Compound; Symmetry; System; Functional; Remark; E_form [eV/atom]; measured
rhombohedral InAlS₃; R3̄c, #167; -; DFT (LDA); -; -0.9; -
In3B5N8; P3m1; -; r²SCAN+D3(BJ); -; 0.1; -
tetragonal SrCaW₂Se₆; P4/mmm, #123; -; DFT-PBEsol; -; -0.5; -
tetragonal CoCu₂; I4/mmm, #139; -; DFT-PBE; -; 0.1; -
trigonal ordered Ga₀.₅Al₀.₅N; P3m1, #156; ordered, space group P3m1, 12% unlike pairs; PET-OMAD-S (machine-learned potential); -; -1.0; -
orthorhombic NbTaTi₂Si₄; Pmmm, #47; -; PET-OMAD-S (machine-learned potential); -; -0.5; -
orthorhombic MoIr₂B₄; Immm, #71; -; DFT-PBE; -; -0.2; -
tetragonal LaYAl₂O₆; P4/mmm, #123; -; DFT-r2SCAN; doubtful: it includes the strain energy of another functional's geometry; -3.6; -
monoclinic Pb₃HfTi₂O₉; Pm, #6; -; DFT-r2SCAN; doubtful: it includes the strain energy of another functional's geometry; -2.7; -
hexagonal ordered Si₀.₅Sn₀.₅; P6₃/mmc, #194; -; revPBE; -; 0.4; -
Cu2InScO4; P312; -; MACE-MPA-0+D3(BJ) (machine-learned potential); -; -1.9; -
trigonal lithium vanadium disulfide (LiVS₂); P3̄m1, #164; -; DFT-PBE; not the ground state; -1.1; -
LuYCo8C8; P-4m2; -; DFT-PBE; -; 0.1; -
TiMo; R-3m; -; PET-OMat-S (machine-learned potential); -; 0.2; -
monoclinic ZrNb₂IrSi₄; Pm, #6; -; DFT (LDA); doubtful: it includes the strain energy of another functional's geometry; -0.6; -
CdZn3O4; C2/m; -; SevenNet-l3i5 (machine-learned potential); -; -1.2; -
HgZn2Sn3P6; P-4m2; -; PW91; -; -0.1; -
cubic LaScIr₄; F4̄3m, #216; -; optB88-vdW; -; -0.7; -
D023 HfAl3; I4/mmm; -; optB88-vdW; -; -0.4; formation enthalpy -148 kJ/mol (give or take 0.021, at 300 K, by direct drop calorimetry)
orthorhombic Zr₂TaCo₂Si₃; Cmc2₁, #36; -; PET-OMat-S (machine-learned potential); -; -0.8; -
Ni3Cu3Sn2; R3m; -; DFT (LDA); doubtful: it includes the strain energy of another functional's geometry; -0.1; -
rhombohedral Ca₄Cu₂PbBi; R3̄m, #166; -; DFT (LDA); doubtful: it includes the strain energy of another functional's geometry; -0.4; -
trigonal CuZnO₂; P3m1, #156; -; MACE-MPA-0 (machine-learned potential); -; -1.0; -
trigonal Hf₆CN₅; P3̄m1, #164; -; PET-MAD-S 1.6 (machine-learned potential); -; -1.8; -
monoclinic Au₂Hf₂MnF₁₄; C2/m, #12; -; PBE+U; -; -3.0; -
orthorhombic GaAlNSb; Pmm2, #25; -; MACE-MPA-0 (machine-learned potential); doubtful: it relaxed to a cell whose proportions differ from the given one's by over 8%; -0.3; -
tetragonal KInS₂; I4̄2d, #122; -; DFT (LDA); doubtful: it includes the strain energy of another functional's geometry; -1.1; -
cubic lithium niobate; -; -; MACE-MPA-0 (machine-learned potential); -; -2.5; LiNbO3 (hexagonal, R3c): formation enthalpy -1365.2 kJ/mol (298 K)
tetragonal AgIn₂; I4/mmm, #139; -; DFT-PBEsol; -; 0.0; -
tetragonal TiMoN₂; P4/mmm, #123; -; DFT-PBEsol; -; -1.1; -
hexagonal AlBN₂; P6̄m2, #187; -; rev-vdW-DF2; -; -0.5; -
orthorhombic AgPb₂Sn₂; Ccc2, #37; -; LAK; doubtful: it includes the strain energy of another functional's geometry; 0.2; -